First-principles data

lutetia (Lu$_{2}$O$_{3}$) (space group P-3m1), (0001)-oriented surface, film 5.6 angstroms in thickness; PBE+D3; CBM depth below vacuum 2.87 eV [experiment: Lu2O3 (Ia-3): electron affinity 2 eV]
MgCd2ZnTe2S2 (space group P1); PW91 (remark: doubtful: it includes the strain energy of another functional's geometry); mixing energy relative to MgCd$_{2}$ZnTe$_{4}$ and MgCd$_{2}$ZnS$_{4}$ in the I-4 structure 24.85 meV/atom
HfZr3Si4Se2S2 (space group I4mm); GGA-PBEsol; volumetric mass density 6.314 g/cc; mean nearest-neighbour distance 2.620 angstrom; lattice parameter a 4.998 angstrom; c-axis lattice parameter 16.56 angstrom; average distance from Zr to its 9 nearest neighbors 2.760 angstrom; average distance from Hf to its 9 nearest neighbors 2.776 angstrom
tetragonal BiOBr (space group P4/nmm), neutral O interstitial, 24-atom cell, from the pure elements; r2SCAN+D3(BJ); formation enthalpy 0.82 eV
(100)-oriented TiNiSi-type MnCoSi surface, film 8.6 angstroms in thickness; GGA-PBE; mean nearest-neighbour distance 2.313 angstrom; slab thickness d between the centres of the outermost atoms 7.867 angstrom; minimum interatomic distance 2.194 angstrom
(10-10)-oriented Mg$_{3}$Zn$_{2}$CdO$_{6}$ surface (space group P31m), film 5.0 angstroms in thickness; GGA-PBEsol; computed band gap 2.10 eV
3R-MoSSe (space group R3m); HSE06@PBE; computed direct gap E$_{g}$,dir 2.304 eV
(110)-oriented Ru$_{2}$CoNi surface (space group Pmmm), film 8.4 angstroms in thickness; GGA-PBE (remark: doubtful: it includes the strain energy of another functional's geometry); surface energy γ 2.10 J/m^2
Ta2WS6, sheet; r²SCAN (remark: doubtful: the cell and its end members may not have kept one structure); enthalpy of mixing from the two-dimensional end members WS$_{2}$ and TaS$_{2}$ of the same structure type 15.32 meV/atom
Pb$_{2}$SSe (space group P4/mmm); GGA-PBE; computed direct gap E$_{g}$,dir 0.165 eV [experiment: PbS0.5Se0.5 (alloy, Fm-3m): band gap 0.33 eV (300 K)]
Pb$_{2}$TiSnO$_{6}$ (space group Fm-3m); MS2; directionally averaged hole effective mass (harmonic mean) 0.521 m_0; ω$_{max}$(Γ) of the simulation cell 828.0 cm^-1
HZO (HfZrO$_{4}$) (space group Pc), (010)-oriented surface, film 10.6 angstroms in thickness; GGA-PBE; CBM depth below vacuum 3.08 eV
triarsenic acid (H$_{5}$As$_{3}$O$_{10}$) (space group P-1), two-dimensional crystal, layer number N = 1; HSE06@PBE; computed direct gap E$_{g}$,dir 5.274 eV
arsenic tritelluride (As$_{2}$Te$_{3}$) (space group C2/m), two-dimensional crystal, 2-layer; DFT-LDA; computed band gap 0.57 eV [experiment: bulk As2Te3 (monoclinic, C2/m): band gap 1.0 eV (0 K)]
IrCoPd$_{2}$As$_{2}$ (space group Pmn2$_{1}$), Ni substitutional on Pd (13-fold site), 12.5% Ni-doped; GGA-PBE; density of states N(E) averaged over approximately E$_{F}$ ± 0.4 eV 0.455 states/eV per atom
LAO (LaAlO$_{3}$) (space group Imma), neutral La vacancy, periodic cell with 40 atoms; GGA-PBEsol (remark: doubtful: the moment doesn't fit the electron count, so bands are partly filled on this k-mesh); computed maximum gap around the Fermi energy 3.966 eV; computed E$_{gap}$ (HOMO-LUMO) 0.000 eV [experiment: undoped LaAlO3 (perovskite): band gap 5.6 eV (d-state bandgap)]